tetragonal NiCdZn₂ in P4/mmm
functional: GGA-PBE
DOS near E_F (about ±0.2 eV): 0.383 states/eV per atom

stannous selenide (SnSe), two-dimensional crystal
functional: LDA
lowest optical-branch frequency at the BZ center (negative for an imaginary mode): 30.64 cm^-1

Pb2SSe in R-3m
functional: GW (G₀W₀@PBEsol)
calculated smallest valence-to-conduction band gap at the same k-point: 0.823 eV
experiment: PbS0.5Se0.5 (alloy, Fm-3m): band gap = 0.33 eV (300 K)

NiSi2 in Fm-3m
functional: revTPSS
DOS near E_F (about ±0.2 eV): 0.307 states/eV per atom
average electron speed at the Fermi level: 6.397 10⁵ m/s